Calculated properties

Compound  Symmetry  Functional  Remark  Result  measured
NaErPO$_{4}$F  C2/m, no. 12  r2SCAN  -  cell volume per atom 11.7 Å3/atom  volume = 11.95 Å³/atom (diffraction)
Ruddlesden–Popper PbCs$_{2}$I$_{2}$Cl$_{2}$  -  HSEsol  -  E$_{form}$ -1.54 eV atom⁻¹  -
EuLiH$_{3}$  Pm$\bar{3}$m, no. 221  PBEsol  -  Hubbard-I f-to-conduction-band excitation energy 1.5 eV  -
TcRuPrO$_{6}$  P312, no. 149  r2SCAN  4f moments left out  site magnetic moment (max.) 1.50 μ_B; magnetization 0.00 T  -